In2Al3As3P2 (Imm2), at 8 GPa by DFT-r2SCAN => lowest optical phonon at the zone centre (negative if imaginary) 46.94 cm⁻¹, mean electronic relative permittivity 8.498, long-wavelength refractive index (mean over directions) 2.915
Ba2 Cl1 In1 O3 (P4/nmm) by sX-LDA => theoretical smallest direct gap 3.824 eV
CaNa2SiSTe3 (Cm), on the lattice of CaAg2SiSTe3 by DFT-r2SCAN (remark: without LO-TO splitting) => top optical phonon 505 cm-1
tetragonal germanium oxide, [001], [100] shear strain component = +5.4% by DFT-PBEsol => static permittivity 14.4; vs experiment: unstrained GeO2 (P42/mnm): static permittivity 14.5 (single crystal, in the basal plane, infrared reflectance)
Bi1 K2 Sc1 Te4 (P2/m) by SCAN => volume 34.6 Å³/atom
BaIrNiZn (R3m) by DFT-HSE06 => density of states within about 0.2 eV of the Fermi level 0.438 states/eV per atom, mean Fermi velocity 4.952 10⁵ m/s
Ca2 O3 Sr1 (P-3m1), P = 3 GPa by DFT-HSE06 => theoretical band gap 4.94 eV
FeRh2In (P4/mmm), at 3 GPa by DFT-PBEsol => volume 14.4 Å³/atom